First-principles data

Task: estimate the DFT (PBEsol) result for the Fe₃B₂ (2 1 1) surface (space group P4/mbm, #127).
Answer: surface energy σ 2.75 J/m^2

Task: estimate the hybrid DFT (HSE06) result for elpasolite Cs2KScCl6 (space group Fm-3m).
Answer: calculated direct band gap 5.69 eV

Q: What does DFT (r2SCAN) give for the LiAsTeO₆ (0001) surface (space group P312, #149)?
A: The surface energy σ is 0.26 J/m^2.

Q: What does DFT (r2SCAN) give for Nb3VO8 (space group Cm)?
A: The largest atomic magnetic moment is 1.79 μ_B, the saturation magnetic polarisation J_s is 0.00 T and the energy of the lowest non-ferromagnetic order relative to the ferromagnetic state is -14 meV per magnetic atom.

Q: What does r²SCAN+rVV10 give for defect chalcopyrite HgGa₂Te₄ (space group I-4, #82)?
A: The energy change ΔE on separating out solid tellurium is 0.39 eV per Te atom and the first-step mass loss due to Te release is 30.0 %.

Q: What does the RPA on the volume (on r²SCAN's orbitals) give for RbLiCl2 (space group Cmcm)?
A: The volume in the random-phase approximation is 25.90 Å³ per atom.

Measurements on V3B2 (P4/mbm) find a volume of 10.02 Å³/atom (diffraction).
Q: What does DFT (r2SCAN) give for V₃B₂ (space group P4/mbm, #127)?
A: The volume is 9.8 Å³ per atom.

Task: estimate the DFT (r2SCAN) result for the TiSn₂ (1 1 1) surface (space group Fddd, #70).
Answer: surface energy σ 0.98 J/m^2

Q: What does DFT (r2SCAN) give for ScTiP (space group P4/nmm, #129) (ISPIN = 1)?
A: The heat of formation is -1.24 eV per atom.

Q: What does DFT (r2SCAN) give for SrZn₂O₃ (space group Immm, #71)?
A: The bulk elastic modulus is 134 GPa.

Q: What does r²SCAN+U give for BaDy₂NiO₅ (space group Pnma, #62) (remark: 4f moments left out)?
A: The net magnetic moment μ is 0.00 Bohr magnetons per atom.

Q: What does DFT (r2SCAN) give for the pyrite-type PdN₂ (1 0 0) surface?
A: The work function Φ is 4.33 eV.

Q: What does r²SCAN+rVV10 give for In₈BiAs₇ (space group F-43m, #216)?
A: The bulk elastic modulus is 56 GPa.

Experiment gives MoSi2 (I4/mmm) a volume of 13.42 Å³/atom (diffraction).
Q: What does DFT (r2SCAN) give for beta-MoSi₂?
A: The volume is 13.3 Å³ per atom.

Q: What does PBEsol+DMFT at 600 K, paramagnetic give for SnV₃O₉ (space group Cc, #9)?
A: The largest equal-time local moment along one axis in DMFT is 1.58 μ_B, the maximum persistent local moment μ_loc (one Cartesian component, paramagnetic DMFT) is 0.83 μ_B and the DMFT band gap in the paramagnetic phase is 0.58 eV.

Q: What does DFT (r2SCAN) give for Zr₂₁S₈ (space group I4/m, #87)?
A: The heat of formation is -1.02 eV per atom.

Q: What does OFR2 give for orthorhombic Co₂Si?
A: The largest atomic magnetic moment is 0.69 μ_B, the saturation magnetic polarisation J_s is 0.36 T, the abs((N_↑ − N_↓)/(N_↑ + N_↓)) at E_F is 9 % and the energy of the lowest non-ferromagnetic order relative to the ferromagnetic state is 5 meV per magnetic atom.

Q: What does DFT (r2SCAN) give for Tl₂LaBr₅ (space group Pnma, #62)?
A: The electronic contribution to the dielectric constant from r2SCAN is 4.31.

Q: What does diffusion Monte Carlo on cohesion (with LDA's fixed nodes) give for anti-Ruddlesden–Popper Ca4As2O (space group I4/mmm)?
A: The DMC cohesive energy is 4.15 eV per atom.

Q: What does DFT (r2SCAN) give for Y₄Al₄O₁₁ (space group P1, #1)?
A: The shear modulus μ is 114 GPa and the tensile modulus is 283 GPa.

Q: What does DFT (r2SCAN) give for Sr₂Ir₃O₈ (space group C2/m, #12)?
A: The largest atomic magnetic moment is 0.40 μ_B and the saturation magnetic polarisation J_s is 0.00 T.

Task: estimate the DFT (r2SCAN) result for the Mg₂MnGa₃ (1 1 1) surface (space group Cmcm, #63).
Answer: work function Φ 3.91 eV

Q: What does r²SCAN+DMFT at 600 K with U = 4.9 eV and a fixed double counting, paramagnetic give for Ti₂VPt₅ (space group P4/mmm, #123) (u: 4.9, double counting: fixed, bands: r2scan, kelvin: 600)?
A: The E_g (DMFT, paramagnetic) is 0.0 eV, the maximum persistent local moment μ_loc (one Cartesian component, paramagnetic DMFT) is 1.23 μ_B and the largest equal-time local moment along one axis in DMFT is 2.194 μ_B.

Task: estimate the DFT (r2SCAN) result for FeZn (space group P4/mmm, #123).
Answer: bulk elastic modulus 139 GPa